Calculated properties

Crystal & System & Theory & Volume [Å3/atom] & experiment \\
\hline
C38-type AlMnGe & at p = 10 GPa & PET-OMat-S (machine-learned potential) & 14 & AlMnGe (P4/nmm) at ambient pressure: volume = 15.15 Å³/atom (diffraction) \\